ordered NiSb₀.₅As₀.₅ (P6̄m2), (112̄0)-oriented surface, film thickness 11.3 Å | GGA-PBEsol | ⟨dNN⟩ 2.408 Å | extent of the slab's atomic coordinates along the surface normal 9.752 Å | shortest nearest-neighbor distance 2.314 Å
ordered W₀.₅Mo₀.₅Se₂ (Pmmn) | r2SCAN+rVV10 | calculated E_gap 0.9 eV; vs measured: W0.5Mo0.5Se2 (monolayer, P63/mmc): optical gap 1.57 eV (monolayer, 300 K, photoluminescence)
Pb2SSe (P3m1), (11-20) surface, 5.0 Å film | GGA-PBE | surface energy γ 0.2 J m-2
orthorhombic Ag₃Sn | GGA-PBEsol | mean atomic volume 18 Å3/atom; vs measured: volume 18.49 Å³/atom (diffraction)
WSiC₂ (P3m1) | LDA | average DOS within approximately ±0.4 eV of the Fermi level 0.354 states/eV per atom
Al4Se3S (P3m1) | GGA-PBE | calculated maximum bandgap in the neighbourhood of the Fermi energy 1.239 eV | calculated energy of the lowest unoccupied state relative to the highest occupied state 1.239 eV
K₃B₂Ta₃O₁₂ (P6̄2m), Ni replacing B, 1/4 substitution | GGA-PBEsol | cell length a 8.899 Å | unit-cell edge length c 3.911 Å | average distance from the dopant site to its 3 nearest neighbors 1.730 Å | volume change per atom 2.267 %
NbSSe (P3̄m1), 2D sheet, 2 ML | GGA-PBEsol | average DOS within approximately ±0.2 eV of the Fermi level 0.854 states/eV per atom